DFT results

formula	symmetry	case	theory	remark	result	lab value
hexagonal cadmium arsenide CdAs	P63/mmc, no. 194	-	DFT (PBE)	-	DOS within ~0.2 eV of E_F 0.584 states/eV per atom; ⟨v_F⟩ 6.604 10⁵ m/s; relative energy vs. the Pbca polymorph 234.7 meV atom⁻¹	-
antiperovskite Ca3PbO	Pm-3m	-1% uniaxial strain along [110]	DFT (r2SCAN)	-	average volume per atom 22.6 Å³ per atom	unstrained Ca3PbO (Pm-3m): volume = 22.77 Å³/atom (diffraction)
tetragonal lead titanium tin oxide PbTi2SnO6	P4/mmm, no. 123	at 3 gigapascals	PBE+U	-	directional harmonic mean hole mass ⟨1/m_h*⟩⁻¹ 0.395 m0	-
hexagonal Mg2Pd intermetallic	P6222, no. 180	-	PET-OMat-S (machine-learned potential)	-	polycrystalline shear modulus in the Voigt-Reuss-Hill approximation 24.88 GPa; polycrystalline Young's modulus (Hill) 66.23 GPa; second-order elastic constant C11 110.1 GPa; second-order elastic constant C12 47.24 GPa; second-order elastic constant C13 39.45 GPa; second-order elastic constant C33 114.7 GPa	-
Ga4Al2N3P3	Cm	-	DFT (PBE)	-	DOS within ~0.4 eV of E_F 0.025 states/eV per atom	-
trigonal W3NbS7Se	P3m1, no. 156	+2% equibiaxial strain in (0001)	GFN1-xTB (tight binding)	-	average volume per atom 17.7 Å³ per atom	-
Fe2CoPdNi4	Pmmm	-2.25% uniaxial strain along [010]	DFT (PBE)	-	magnetic moment per atom 1.28 Bohr magnetons per atom	-
CuMn2BiTe4	Cm	+1.5% biaxial strain in the (010) plane	DFT (PBE)	-	average volume per atom 33.3 Å³ per atom	-
MgB2SnO6	R-3	on the lattice of MgB2TiO6	DFT (PBEsol)	-	mean NN distance 1.507 Å; mean bond length between the Sn site and its 6 nearest neighbours 2.049 Å	-
monoclinic hafnium tantalum selenide HfTaSe4	P2/m, no. 10	-	DFT (r2SCAN)	-	DOS within ~0.2 eV of E_F 0.331 states/eV per atom	-
tetragonal PtCu2Al3 intermetallic	P4/mmm, no. 123	-	DFT (PBEsol)	-	length of lattice vector a 3.114 Å; unit-cell edge length c 8.355 Å; mass density 8.260 g/cm³; mean NN distance 2.597 Å	-
GeSi2	Imm2	-0.8% biaxial strain in the (001) plane	PET-OMAD-S (machine-learned potential)	-	lowest zone-center optical phonon frequency (negative if imaginary) 96.21 1/cm	-
Cd3Hg3Zn2Se8	Cmm2	+1.6% biaxial strain in the (001) plane	Stillinger-Weber (force field)	-	average volume per atom 27.0 Å³ per atom	-
hexagonal tantalum chromium nitride TaCrN2	P-6, no. 174	-	PET-OMat-S (machine-learned potential)	-	polycrystalline shear modulus in the Voigt-Reuss-Hill approximation 103.2 GPa; polycrystalline Young's modulus (Hill) 275.0 GPa; second-order elastic constant C11 394.8 GPa; second-order elastic constant C12 237.5 GPa; second-order elastic constant C13 178.0 GPa; second-order elastic constant C33 496.7 GPa	-
YAl7N8	P4/mmm	at 3 GPa	DFT (PBEsol)	-	(V − V_0)/V_0 -1.283 %	-
CdZn3O4	P3m1	-	DFT (PBE)	-	ΔH_f -1.28 eV atom⁻¹	-
tetragonal ordered Hg0.5Zn0.5Te	P-4m2, no. 115	-3% equibiaxial strain in (110)	DFT (PBE)	-	lowest zone-center optical phonon frequency (negative if imaginary) 26.21 1/cm	-
B20 CoSi	-	-4.5% equibiaxial strain in (001)	PET-OMat-S+D3(BJ) (machine-learned potential)	without LO-TO splitting	ω_max(Γ) 519 1/cm	unstrained CoSi (P213): highest zone-centre phonon = 420 cm⁻¹ (single crystal, infrared reflectivity)
rhombohedral Ti3Nb2CN4	R3m, no. 160	ε_[0001] = +2%, uniaxial	PET-OMAD-S (machine-learned potential)	-	strain-induced change in total energy 3.515 meV atom⁻¹; uniaxial stress (tension positive) 5.763 GPa	-
cubic NaKGeF6	F-43m, no. 216	-	DFT (PBE)	-	CBM effective mass 0.68 m0	-
tetragonal GeSb2Se2Te2	I-4m2, no. 119	-	optB86b-vdW	-	ΔH_f -0.07 eV atom⁻¹	-
monoclinic Fe9CoPtPd intermetallic	Pm, no. 6	ε_[001] = +1.6%, uniaxial	EAM (force field)	-	strain-induced change in total energy 1.817 meV atom⁻¹; uniaxial stress (tension positive) 3.068 GPa	-
trigonal Hf3S4Se2	P-3m1, no. 164	P-3m1 site ordering, fraction of unlike pairs = 33%	optB86b-vdW	-	computed energy band gap 0.53 eV	-
pyrochlore AgTaO3	Fd-3m, no. 227	-2.4% equibiaxial strain in (110)	DFT (PBE)	-	strain-induced change in total energy 11.92 meV atom⁻¹; average in-plane stress (tensile positive) -5.423 GPa	-